DFT results

When In<sub>2</sub>GaAlAs<sub>3</sub>P (Cm) (-2% isotropic strain within the (001) plane) is calculated with DD-RSH-CAM, the theoretical E<sub>g</sub> is 1.37 eV. When K<sub>3</sub>In<sub>2</sub>Br<sub>5</sub> (I4/mmm) is calculated with HSE (remark: without LO-TO splitting), the ω<sub>max</sub>(Γ) is 133 1/cm. We ran HISS on MgCd<sub>2</sub>S<sub>2</sub>Te (P3m1) (at 3 GPa) and found that its volume is 26.0 A^3/atom. When Hf<sub>2</sub>TaInC (P4/mmm) is calculated with r²SCAN, the ΔE<sub>f</sub> is -0.43 eV atom⁻¹. We ran r²SCAN on Ni<sub>5</sub>CuAl<sub>4</sub> (P4/mmm) and found that its a-axis length is 2.872 Å, its c is 14.00 Å, its density is 6.685 g/cm3 and its average distance from each atom to its closest neighbor is 2.459 Å. We ran DFT-LDA on Ba<sub>2</sub>Sb<sub>2</sub>O<sub>7</sub> (C2/m) and found that its volume is 19.4 A^3/atom. When Ag<sub>2</sub>B<sub>2</sub>Te<sub>3</sub>Se (C2) is calculated with GGA-PBEsol, the bulk elastic modulus is 62 GPa. When Ba<sub>3</sub>SrHf<sub>4</sub>O<sub>12</sub> (Amm2) (+3.6% equibiaxial strain in (001), other strain components zero) is calculated with r²SCAN (remark: doubtful), the softest optical mode frequency at q = 0 (negative if unstable) is -47.37 1/cm, the mean electronic dielectric constant ε<sub>∞</sub> is 4.250 and the directionally averaged long-wavelength refractive index is 2.062. When Rb2NaAsF6 (Fm-3m) is calculated with G0W0+BSE, the E<sub>B</sub> of the lowest-lying direct exciton is 1.760 eV, the energy of the lowest optically active exciton is 5.772 eV and the refractive index at 589 nm including excitonic effects is 1.564. We ran DFT-LDA on La<sub>2</sub>InTe (Cmcm) and found that its theoretical E<sub>g</sub> is 0.00 eV. When Ti<sub>2</sub>NbIr (Ama2) is calculated with AM05, the theoretical E<sub>g</sub> is 0.00 eV. We ran PET-OMat-S (machine-learned potential) on PdMnO<sub>2</sub> (R-3m) and found that its softest optical mode frequency at q = 0 (negative if unstable) is -203.4 1/cm. When Li<sub>4</sub>BaSr<sub>3</sub>P<sub>4</sub> (C2/m) is calculated with GGA-PBEsol, the mean interatomic distance between barium and its 12 nearest neighbouring atoms is 3.299 Å and the mean interatomic distance between strontium and its 12 nearest neighbouring atoms is 3.215 Å. When full-Heusler TaRu<sub>2</sub>Al is calculated with r²SCAN, the Poisson's ratio (Hill) is 0.260, the aggregate compressional wave velocity V<sub>P</sub> is 6.275 km s⁻¹, the v<sub>t</sub> (polycrystal) is 3.575 km s⁻¹ and the Debye temperature from elastic constants is 484.5 K. We ran r²SCAN on Ta3Nb3As3Sb2P (C2) (-2.25% biaxial strain in the (001) plane) and found that its theoretical E<sub>g</sub> is 0.00 eV. Experimentally, MoB2 (R-3m) has a bulk modulus of 314 GPa (powder, synchrotron XRD in diamond anvil cell to 24.1 GPa). When MoB2 (I41/amd) is calculated with MACE-MPA-0 (machine-learned potential), the bulk elastic modulus is 307 GPa. We ran GGA-PBEsol on LiZrRuSb (F-43m) and found that its electron band mass is 0.51 m_0. We ran PET-MAD-S 1.6+D3(BJ) (machine-learned potential) on Cd<sub>4</sub>MgSTe<sub>4</sub> (R3m) and found that its G<sub>H</sub> is 12.52 GPa, its Young's modulus E in the Hill approximation is 34.16 GPa, its C11 is 62.33 GPa, its C12 is 32.19 GPa, its C13 is 29.54 GPa and its C33 is 70.73 GPa. When In<sub>2</sub>Se (indium(I) selenide) (Cmcm) is calculated with PET-OMat-S (machine-learned potential), the volume is 28.7 A^3/atom. We ran GGA-PBEsol on NiAl<sub>5</sub> (I4/mcm) and found that its room-temperature resistivity is 12.3 μΩ cm. When Y<sub>2</sub>Zn<sub>3</sub>Al (Cm) is calculated with GGA-PBEsol, the volume is 19.5 A^3/atom. We ran r2SCAN+SOC on Zn<sub>3</sub>SiGe<sub>2</sub>P<sub>6</sub> (C2) and found that its hole effective mass m<sub>h</sub>* harmonically averaged over directions is 0.249 m_0 and its mixing energy relative to ZnGeP<sub>2</sub> and ZnSiP<sub>2</sub> in the P-4m2 structure is -0.522 meV per atom. When HfAlC2 (P4/mmm) (+1.2% uniaxial strain along [001]) is calculated with MS0, the volume is 11.4 A^3/atom. We ran PET-OMAD-S (machine-learned potential) on BaSrAgBi (F-43m) (+4.5% equibiaxial strain in (111), other strain components zero) and found that its strain energy E<sub>s</sub> is 27.52 meV per atom and its direction-averaged in-plane stress σ<sub>ip</sub> (positive for tension) is 2.626 GPa.